Computed values

Q: What does PBE+D3(BJ) give for Nᵢ× in niobium disulfide (P6₃/mmc) (24-atom cell)?
A: The maximum atomic displacement in the host lattice is 0.742 Å.

Task: estimate the PBEsol result for the (100) surface plane of As2 Ni1 Te2 Zn1 (Pmn2₁) (8.7 Å film).
Answer: calculated electronic band gap 0.00 eV

When SiO2 (amorphous) is measured, the mean surface energy is 0.259 J/m² (296 K, surface in air, HF solution calorimetry).
Q: What does non-SCC DFTB (tight binding) give for the (110) surface of stishovite (SiO2) (P42/mnm) (6.0 Å film)?
A: The surface formation energy is 0.62 J/m^2.

Q: What does PBEsol give for As substituting for Si (site 2 of 2) in SnGe5Si2 (P3m1) (1 in 8)?
A: The electronic density of states near the Fermi level (within about 0.4 eV) is 0.147 states/eV per atom.

Task: estimate the optB88-vdW result for the (001) surface plane of C54 titanium digermanide (13.1 Å film).
Answer: work function φ 4.13 eV

Q: What does PBEsol+D3(BJ) give for Cd8 S4 Se3 Te1 (P3m1)?
A: The directional harmonic mean hole mass ⟨1/mh*⟩⁻¹ is 0.179 m₀.

Experiment gives CdSe (P63mc) an ionisation energy of 6.62 eV (photoemission).
Q: What does r2SCAN give for the (10-10) surface of wurtzite CdSe (P63mc) (11.4 Å film)?
A: The E_vac − E_VBM is 5.97 eV.

Task: estimate the PBE+D3(BJ) result for a two-dimensional crystal of tungsten disulfide (P6₃/mmc) (4 layers).
Answer: average electron effective mass 0.55 m₀